* lithium zirconate in C2/c: CAM-B3LYP calculated band gap 9.42 eV [experiment: smallest direct gap = 5.5 eV (powder, UV-vis diffuse reflectance)]
* AuNi2Zn in I-4m2, constrained to the AuCu2Zn lattice: DFT (PBEsol) calculated band gap 0.00 eV
* rubidium hexafluorotantalate in Fm-3m, uniaxial ε_[111] = +3%, ε_⊥ = 0: HSE06 hybrid DFT calculated band gap 8.79 eV
* CsAsSTe in R3m: GAM calculated band gap 0.87 eV
* TaRuAgNi in Pmmm: HISS calculated band gap 0.00 eV
* Ti4InO2S in P-6m2: r²SCAN+rVV10 calculated band gap 0.00 eV
* Ir2Ni in P-3m1, -2% [11-20] uniaxial strain: HISS calculated band gap 0.00 eV
* Ba3Hf2SnO9 in P-3m1, constrained to the Ba3Ti2SnO9 lattice: HISS+SOC calculated band gap 7.01 eV
* CuV2Te4 in C2/m: r2SCAN meta-GGA calculated band gap 0.00 eV
* CsKSbH in P3m1: DFT-LDA calculated band gap 0.71 eV
* Sc2SiGeO7 in Cm, biaxially strained by -2.25% in the (001) plane: HSE06 hybrid DFT calculated band gap 6.58 eV
* Bi2OSeCl2 in Cm: HSE06+D3(BJ) calculated band gap 2.48 eV
* SrZnOTe in P63mc, +1.5% biaxial strain in the (10-10) plane, other dimensions held: HSE06 hybrid DFT calculated band gap 2.72 eV
* Pd3Zn in R-3m: r²SCAN+SOC calculated band gap 0.00 eV
* VNi6Bi in P4/mmm: HISS calculated band gap 0.00 eV
* HfNbSi2O7 in C2: TM calculated band gap 0.00 eV